Calculated properties

revPBE+D3(BJ) predicts that CGe3 [P3m1] (remark: doubtful: it includes the strain energy of another functional's geometry) has a formation enthalpy of 0.55 eV atom⁻¹.
PBE+D3(BJ) gives CuO2Sn [P4mm] a formation enthalpy of -0.78 eV atom⁻¹.
DFT-PBEsol predicts that LiCo2S2O2 [Cm] has a formation enthalpy of -0.92 eV atom⁻¹.
DFT-PBE gives TeO2 [P43212] (remark: doubtful: it includes the strain energy of another functional's geometry) a formation enthalpy of -1.02 eV atom⁻¹. Experiment gives it a formation enthalpy of -78 kcal/mol (298 K).
DFT-PBE predicts that beta-Li3Sb has a formation enthalpy of -0.64 eV atom⁻¹.
DFT-PBE gives HfO4Si [F-43m] a formation enthalpy of -3.09 eV atom⁻¹. In experiments on HfO4Si (I41/amd), the formation enthalpy is -2050 kJ/mol (powder, 298 K, drop solution calorimetry).
DFT (LDA) predicts that an ultrathin sheet of Mo2S3Se3W [Cm] (1 layer) (remark: doubtful: it includes the strain energy of another functional's geometry) has a formation enthalpy of -0.85 eV atom⁻¹.
PBE+D3(BJ) predicts that AlGaIn2O6 [R3] (remark: doubtful: it includes the strain energy of another functional's geometry) has a formation enthalpy of -1.98 eV atom⁻¹.
PET-OMAD-S (machine-learned potential) gives CN3Nb2Ta2 [Cmm2] a formation enthalpy of -1.13 eV atom⁻¹.
SevenNet-0 (machine-learned potential) gives Li8HfO6 [R-3] a formation enthalpy of -2.25 eV atom⁻¹.
SevenNet-l3i5 (machine-learned potential) gives GaInO3 [R3c] a formation enthalpy of -1.67 eV atom⁻¹.
DFT-PBEsol gives Ni3Rh2Y [P6/mmm] a formation enthalpy of -0.27 eV atom⁻¹.